* Zr4AlInN2 (P-6m2): r²SCAN formation energy -1.24 eV/atom
* ordered In0.5Ga0.25Al0.25N (No. 82), sheared by +3% between the [100] and [001] axes: SevenNet-0 (machine-learned potential) energy relative to the unstrained cell 4.087 meV/atom, shear stress 3.249 GPa
* thortveitite-type Sc2Si2O7, +2% (001) biaxial strain: GGA-PBE energy relative to the unstrained cell 6.395 meV/atom, mean in-plane stress, positive in tension 4.395 GPa
* TaC (No. 194): GGA-PBEsol density 12.41 g/cm³, mean distance to the nearest neighbour 2.131 Å, lattice constant a 3.690 Å, lattice constant c 4.376 Å, mean distance from the Ta site to its 4 nearest neighbours 2.145 Å; vs measured: TaC (cubic, Fm-3m): density 14.5 g/cm³ (293 K)
* WHfCN (No. 160): PET-OMat-S (machine-learned potential) bulk modulus 293 GPa
* LuF3 (No. 164), at 12 GPa: GGA-PBEsol (remark: without LO-TO splitting) highest zone-center phonon frequency 532 cm-1; vs measured: LuF3 (Pnma) at ambient pressure: highest zone-centre phonon 528 cm⁻¹ (295 K, polarized Raman)
* Janus SnSSe (P3m1): r²SCAN+D3(BJ) theoretical band gap 1.24 eV; vs measured: SnSSe (alloy, P-3m1): band gap 1.59 eV (nanostructure, diffuse reflectance)
* Al2CuRh (No. 99), +1% (001) biaxial strain: GGA-PBE density of states within about 0.2 eV of the Fermi level 0.451 states/eV per atom, mean Fermi velocity 4.794 10⁵ m/s, energy relative to the unstrained cell 1.431 meV/atom
* ordered Ge0.2Si0.8C (No. 160): GFN1-xTB (tight binding) mean electron effective mass 0.48 m_e
* CdO (F-43m): PBE+D3(BJ) theoretical band gap 0.00 eV; vs measured: CdO (phase not stated): optical gap 2.1 eV (table mostly from optical gaps)
* Ir3RuSi8 (No. 12): GGA-PBE mean distance from the Ir site to its 8 nearest neighbours 2.479 Å
* zinc-blende GaN (No. 216): r²SCAN+D4 Poisson's ratio (Hill average) 0.260, Vickers hardness (empirical estimate) 17.58 GPa, longitudinal speed of sound in a polycrystal 7.647 km/s, transverse speed of sound in a polycrystal 4.354 km/s, elastic Debye temperature 641.7 K; vs measured: Knoop hardness 1830 kgf/mm², or 17.95 GPa (zincblende); GaN (P63mc): Poisson's ratio 0.183 (298 K), longitudinal speed of sound 7.799 km/s (single crystal, average of measured single-crystal elastic constants), transverse speed of sound 4.44 km/s (from the single-crystal elastic constants), Debye temperature 600 K (298 K)
* B2NP (No. 160), -0.75% (0001) biaxial strain: MS2 theoretical smallest direct gap 1.857 eV
* HgZnS2 (R3m), +2% biaxial strain in the (0001) plane: GGA-PBE lattice constant a 4.109 Å, lattice constant c 19.71 Å, density 5.705 g/cm³, mean distance to the nearest neighbour 2.431 Å, shortest distance from Zn to its first shell of neighbours 2.345 Å, longest distance from Zn to its first shell of neighbours 2.463 Å
* TaW2 (Fmmm), +1.5% biaxial strain in the (001) plane, other dimensions held: EAM (force field) (remark: without LO-TO splitting) highest zone-center phonon frequency 193 cm-1
* Ba2ZrTiO6 (Pmm2), -0.75% uniaxial strain along [001]: GGA-PBEsol (remark: doubtful) hole mass (harmonic mean over directions) 1.265 m_e
* Sn6Mn6Mg (No. 191), FM: revPBE net magnetic moment 1.09 μB/atom
* NbIr2TiO8 (No. 65), at 8 GPa: r²SCAN longest distance from Ti to its first shell of neighbours 1.979 Å, change in volume -2.805 %
* alpha-Ga2O3 (No. 167), -0.8% (0001) biaxial strain: MACE-MPA-0 (machine-learned potential) energy relative to the unstrained cell 1.696 meV/atom, mean in-plane stress, positive in tension -3.445 GPa
* B4N3P (No. 166), sheared by +4.5% between the [1-100] and [11-20] axes: GFN1-xTB (tight binding) mean electron effective mass 1.05 m_e
* Cs2FBr (No. 166): revPBE+D3(BJ) volume 38.1 Å³/atom
* Sn2NiCu3Ag2 (No. 6), -3.6% (001) biaxial strain: GGA-PBE volume 15.8 Å³/atom
* CsAuF2 (R-3m), on the lattice of CsAgF2: PBEsol+U theoretical band gap 0.25 eV
* α-Sn (No. 227): GGA-PBE density of states within about 0.2 eV of the Fermi level 0.060 states/eV per atom, shear modulus (Hill average) 21.34 GPa, Young's modulus (Hill average) 53.72 GPa, elastic constant C11 57.49 GPa, elastic constant C12 26.87 GPa, elastic constant C44 26.67 GPa; vs measured: C11 69 GPa (cubic, single crystal), C12 29 GPa (diamond), C44 36.2 GPa (semiconducting form); Sn (I41/amd): Young's modulus 50 GPa (293 K, annealed); Sn (tetragonal, I41/amd): shear modulus 18 GPa (298 K)
* YGe2TaO8 (No. 119): MACE-MPA-0 (machine-learned potential) elastic constant C44 71.51 GPa, Poisson's ratio (Hill average) 0.321, longitudinal speed of sound in a polycrystal 6.848 km/s, transverse speed of sound in a polycrystal 3.517 km/s, elastic Debye temperature 508.1 K
* ordered Cd0.5Hg0.5Te (No. 156): GGA-PBEsol volume 35.4 Å³/atom
* SnNiCu2 (No. 38): revTPSS density of states within about 0.2 eV of the Fermi level 0.439 states/eV per atom
* Mn3Ir (P63/mmc), +1.6% biaxial strain in the (11-20) plane: DFT-LDA theoretical band gap 0.00 eV; vs measured: unstrained Mn3Ir (L12 (AuCu3 type), Pm-3m): band gap 0 eV (metallic, no gap)
* NbTi2Ge6 (No. 21), -2% (010) biaxial strain: TPSS volume 15.4 Å³/atom
* In2GaAlO6 (Cm), +3% biaxial strain in the (001) plane: mBJ theoretical smallest direct gap 3.061 eV
* ZrSiSe (No. 129): r²SCAN volume 18.6 Å³/atom; vs measured: volume 18.30 Å³/atom (diffraction)
* Ta2HfGe6 (No. 21), -1% (100) biaxial strain: GGA-PBEsol volume 16.0 Å³/atom